First-principles data

At the r2SCAN meta-GGA level, triclinic Cr4Mg (space group P-1) shows a mean atomic volume of 12.5 Å³ per atom.

At the r2SCAN meta-GGA level, hexagonal Fe3Cu3Sb2As (space group P-6) (remark: not the ground state) shows a mean atomic volume of 16.3 Å³ per atom.

At the r2SCAN meta-GGA level, MgCdZnS3 (space group P1) shows a mean atomic volume of 22.4 Å³ per atom.

At the HSE06 hybrid DFT level, hexagonal Ca3As2P (space group P-62m) (uniaxially strained by +0.75% along [0001]) shows a mean atomic volume of 25.7 Å³ per atom.

According to DFT (PBEsol), Ga2AlBP4 (space group P3m1) has a mean atomic volume of 18.0 Å³ per atom.

According to mBEEF, monoclinic Hf2ZrSe4S2 (space group Cm) has a mean atomic volume of 25.4 Å³ per atom.

At the DFT (PBEsol) level, monoclinic Cd3STe2 (space group C2) (remark: doubtful: it relaxed to a cell whose proportions differ from the given one's by over 8%) shows a mean atomic volume of 27.3 Å³ per atom.

At the WC level, tetragonal TaNb2Al (space group P4/mmm) shows a mean atomic volume of 17.1 Å³ per atom.

According to DFT (PBEsol), half-Heusler NaCdAs has a mean atomic volume of 23.0 Å³ per atom. Experiment gives NaCdAs (Pnma) a volume of 22.71 Å³/atom (diffraction).

At the optB88-vdW level, monoclinic W3MoS4O4 (space group Pm) shows a mean atomic volume of 14.9 Å³ per atom.

At the DFT (PBEsol) level, TaCuAl2 (space group P4/mmm) shows a mean atomic volume of 14.6 Å³ per atom.

According to N12, trigonal Pt3AuInSn (space group P3m1) has a mean atomic volume of 17.2 Å³ per atom.

According to DFT (PBEsol), LaPd2Ga (space group R-3m) has a mean atomic volume of 20.1 Å³ per atom.

At the r²SCAN+D3(BJ) level, rhombohedral Te2As2S (space group R-3m) (external pressure of 2 GPa) shows a mean atomic volume of 24.2 Å³ per atom.

According to CHGNet 0.3.0+D3(BJ) (machine-learned potential), ZrSe2 (space group R-3m) has a mean atomic volume of 25.2 Å³ per atom.

According to DFT (PBEsol), orthorhombic Ti2Rh4SiGe (space group Cmmm) has a mean atomic volume of 13.6 Å³ per atom.

According to r2SCAN meta-GGA, orthorhombic Ba3CaIr2Ag2N2 (space group Fmmm) has a mean atomic volume of 24.0 Å³ per atom.

According to rSCAN, InRh2Si (space group P4/mmm) has a mean atomic volume of 14.8 Å³ per atom.

At the optB86b-vdW level, tetragonal LaMn2Si2 (space group I4/mmm) shows a mean atomic volume of 16.8 Å³ per atom. In experiments on it, the volume is 17.96 Å³/atom (diffraction).

At the r2SCAN meta-GGA level, monoclinic SrZrP2O8 (space group C2/m) shows a mean atomic volume of 14.0 Å³ per atom.

At the r2SCAN meta-GGA level, trigonal SiGe (space group P-3m1) (-1.5% equibiaxial strain in (0001)) shows a mean atomic volume of 20.8 Å³ per atom.

At the AM05 level, monoclinic NaC2S2 (space group C2/m) shows a mean atomic volume of 23.0 Å³ per atom.

At the HSE06+D3(BJ) level, Ti2Mo2S5Te3 (space group P3m1) (+0.75% uniaxial strain along [1-100]) shows a mean atomic volume of 19.7 Å³ per atom.

According to DFT (PBEsol), ecandrewsite (zinc metatitanate) (-1.2% equibiaxial strain in (0001)) has a mean atomic volume of 10.1 Å³ per atom.

At the OFR2 level, trigonal Ta2CO (space group P-3m1) shows a mean atomic volume of 11.2 Å³ per atom.

At the HSEsol level, rhombohedral Pd2CuSn4 (space group R-3m) shows a mean atomic volume of 20.1 Å³ per atom.

According to r²SCAN+D3(BJ)-ATM, orthorhombic In2O3 (indium oxide) (space group Pbcn) (+4.5% equibiaxial strain in (001)) has a mean atomic volume of 12.9 Å³ per atom. Experiment gives unstrained In2O3 (R-3c) a volume of 12.61 Å³/atom (diffraction).

According to r²SCAN0, rutile GeO2 (space group P42/mnm) has a mean atomic volume of 9.1 Å³ per atom. In experiments on GeO2 (P42/mnm), the volume is 9.26 Å³/atom (diffraction).

According to MACE-MPA-0 (machine-learned potential), tetragonal Al4NP2Sb (space group P-4m2) has a mean atomic volume of 19.3 Å³ per atom.

According to r2SCAN meta-GGA, tetragonal IrPd5As (space group P4/mmm) has a mean atomic volume of 15.6 Å³ per atom.

According to r2SCAN meta-GGA, monoclinic Cu2ZnSnSeS3 (space group Cm) has a mean atomic volume of 20.6 Å³ per atom.

At the HSE06 hybrid DFT level, chalcopyrite ZnGeSb2 (+3% equibiaxial strain in (001)) shows a mean atomic volume of 29.5 Å³ per atom.